First-principles data

compound	symmetry	system	functional	remark	result	experiment
TiMnH	P4/nmm, #129	element: Mn, hole: whole	r2SCAN, with a whole hole	-	absorption cross-section at the first Mn K-edge peak with a full core hole 0.0152 Mb	-
Nb2SiO7	P21, #4	-	r2SCAN+rVV10	-	ΔHf -2.90 eV/atom	-
In3Te4Br	C2, #5	-	rev-vdW-DF2	-	calculated lowest direct bandgap 0.62 eV	-
K8MgSc6GeS16	P2/m, #10	-	HSE06	-	magnetic moment 0.00 μB/atom	-
NiFe2SnO6	Pnnm	-	r2SCAN+U	-	largest site-resolved magnetic moment 3.76 μ_B; magnetic polarization J 0.00 T; energy advantage of parallel spin alignment over the best alternative arrangement -180 meV per magnetic atom	-
Ca2SnS4	P21/m, #11	-	r2SCAN	-	shear modulus μ 26 GPa; Young's modulus 68 GPa	-
Sr3NiO5	P-1, #2	-	r2SCAN+U	-	cell volume per atom 14.2 A^3/atom	-
BiFe2CrO6	R3, #146	-	r2SCAN+U	-	shear modulus μ 70 GPa; Young's modulus 185 GPa	-
MgSc2S4	Imma, #74	-	r2SCAN	-	calculated Eg 1.34 eV	MgSc2S4 (Fd-3m): band gap = 3.0 eV (powder, 300 K, optical)
Sc2B	Pmmm, #47	-	r2SCAN	the magnetic order is undecided	largest site-resolved magnetic moment 0.67 μ_B; magnetic polarization J 0.09 T; unsigned degree of spin polarisation at EF 27 %	-
CuN3	I41/amd, #141	-	HSE06	-	calculated Eg 2.04 eV	CuN3 (I41/a): band gap = 4.17 eV
Fe3CoIr2	P-3m1, #164	-	r2SCAN	-	shear modulus μ 84 GPa; Young's modulus 225 GPa	-
AcCoO3	Ibam, #72	-	r2SCAN+U	-	cell volume per atom 12.4 A^3/atom	-
CuZn2AlTe4	I-42m, #121	-	r2SCAN+rVV10	-	incompressibility 55 GPa	-
Ba4Mn2TaSbO11F	Cm, #8	-	r2SCAN	-	incompressibility 140 GPa	-
LiZnIn3Bi4 (101) surface	P-42m, #111	-	r2SCAN+rVV10	-	surface energy σ 0.45 J/m2	-
Ca4P2Te	I-42d, #122	-	r2SCAN+rVV10	-	magnetic moment 0.00 μB/atom	-
ThTcCo3	P-6m2	-	r2SCAN	-	crystallographic density Dx 10.08 g/cm^3; signed distance to the hull of all other phases (positive above) 310 meV atom⁻¹; cohesion energy 5.05 eV/atom; total density of states (TDOS) at EF 1.31 per eV per atom	-
Rh2OS2	R-3m, #166	-	r2SCAN+rVV10	-	ΔHf -0.66 eV/atom	-
La2BeAlGeSi	P63mc	-	r2SCAN	-	ΔHf -0.71 eV/atom	-
Y3InN4	Cmmm, #65	-	r2SCAN	-	shear modulus μ 106 GPa; Young's modulus 264 GPa	-
Cu4VO4	I-4m2	-	r2SCAN+U	-	calculated Eg 0.71 eV	-
Fe9O10	P-1	-	r2SCAN+U	-	largest site-resolved magnetic moment 3.93 μ_B; magnetic polarization J 0.35 T; energy advantage of parallel spin alignment over the best alternative arrangement -45 meV per magnetic atom	Fe0.9O (alloy, Fm-3m): saturation magnetisation = 0.251 T (298 K, anomalous ferromagnetic-like off-stoichiometric sputtered film, antiferromagnetic in bulk, SQUID magnetometry)
ScGa5As	I-4m2, #119	-	r2SCAN	-	crystallographic density Dx 5.78 g/cm^3; signed distance to the hull of all other phases (positive above) 121 meV atom⁻¹; cohesion energy 3.35 eV/atom; total density of states (TDOS) at EF 0.26 per eV per atom	-
FeAsO4	C2221	-	r2SCAN+U+rVV10	-	shear modulus μ 14 GPa; Young's modulus 31 GPa	-
Lu2Fe4GeSiC2	Cm, #8	-	r2SCAN	-	cell volume per atom 13.5 A^3/atom	-
In3Ti2N5	R3m	-	r2SCAN	-	magnetic moment 0.00 μB/atom	-
Be3N2	Ia-3d, #230	-	r2SCAN	-	magnetic moment 0.00 μB/atom	-
YBiCoS5	Pmc21, #26	-	r2SCAN+rVV10	-	cell volume per atom 19.1 A^3/atom	-
Mo2CoNiPt3	P21/m, #11	-	r2SCAN	-	cell volume per atom 14.0 A^3/atom	-
RhOF	Pmn21, #31	light: 405, lifetime: 1, gap: HSE06, bands: semilocal	a photovoltaic cell's simulation (drift-diffusion, with HSE06's gap and AMSET on r2SCAN's bands)	-	optical-to-electrical conversion efficiency under 405 nm laser irradiation 44.9 %; open-circuit voltage under 405 nm laser illumination 1.56 V; Isc per watt of incident laser power at 405 nm 327 mA/W; PV cell fill factor under monochromatic laser light at 405 nm 88 %	-
BeScON	Pca21, #29	-	r2SCANh	-	calculated lowest direct bandgap 1.86 eV; crystallographic density Dx 3.72 g/cm^3; signed distance to the hull of all other phases (positive above) 104 meV atom⁻¹	-